PET-OMat-S (machine-learned potential) run on Ru3Al3Ti2 (#166) finished: B0 = 153 GPa
PET-OMat-S (machine-learned potential) run on Nb2WTaSi4P4 (#107) finished: elastic constant C44 = 101.1 GPa, VRH Poisson's ratio = 0.227, isotropic aggregate VP = 6.756 km s⁻¹, polycrystalline shear wave velocity = 4.014 km s⁻¹, Debye temperature derived from elastic moduli = 536.5 K
DFT-HSE06 run on Mg2Hf2SbAs (Cmcm), +0.5% biaxial strain in the (001) plane finished: calculated energy gap = 0.00 eV
SCAN+rVV10 run on Ni2PtPdGe2 (#99) finished: electronic DOS in a window of about ±0.2 eV centered on the Fermi energy = 0.192 states/eV per atom
DFT-r2SCAN run on Al3MnNiPtZr3 (#174) finished: elastic constant C44 = 94.29 GPa, VRH Poisson's ratio = 0.306, isotropic aggregate VP = 5.711 km s⁻¹, polycrystalline shear wave velocity = 3.022 km s⁻¹, Debye temperature derived from elastic moduli = 395.3 K
AM05 run on GaMn2Nb (#225) finished: calculated energy gap = 0.00 eV
PET-OMat-S (machine-learned potential) run on In2Rh4CaBa (#10) finished: atomic volume = 25.1 A^3/atom
DFT-r2SCAN run on CuScSe2 (P3m1) finished: elastic constant C13 = 48.96 GPa, elastic constant C33 = 120.7 GPa, elastic constant C44 = 26.04 GPa, VRH Poisson's ratio = 0.315, isotropic aggregate VP = 4.720 km s⁻¹, polycrystalline shear wave velocity = 2.454 km s⁻¹
HSE06+D3 run on CO2 phase III, under 6 GPa pressure finished: atomic volume = 11.2 A^3/atom [experiment: CO2 (Pa-3) at ambient pressure: volume 14.82 Å³/atom (150 K, diffraction)]
DFT-r2SCAN run on Hf3Ge2 (#127), under 5 GPa pressure finished: electronic DOS in a window of about ±0.2 eV centered on the Fermi energy = 0.609 states/eV per atom
rMS-RPBEl run on In2Pd2AgNi (#156) finished: atomic volume = 16.2 A^3/atom
DFT-r2SCAN run on TiTaSi (#129) finished: density = 8.603 g/cm^3, mean nearest-neighbour (NN) spacing = 2.604 Å, lattice constant a = 3.739 Å, unit cell dimension c = 7.093 Å, mean distance d_avg of the 8 nearest atoms from the Ta site = 2.674 Å
DFT-r2SCAN run on AgCuIn (P-6m2), at 3 GPa finished: electronic DOS in a window of about ±0.4 eV centered on the Fermi energy = 0.215 states/eV per atom
vdW-DF3-opt2 run on TiSe (#62) finished: electronic DOS in a window of about ±0.4 eV centered on the Fermi energy = 0.647 states/eV per atom
DFT-r2SCAN run on KMn2H7 (Cmmm) (remark: doubtful) finished: max. atomic spin moment ms = 3.164 μ_B
r²SCAN+rVV10 run on SrScPt2Ga2 (P-3m1) finished: heat of formation = -1.04 eV atom⁻¹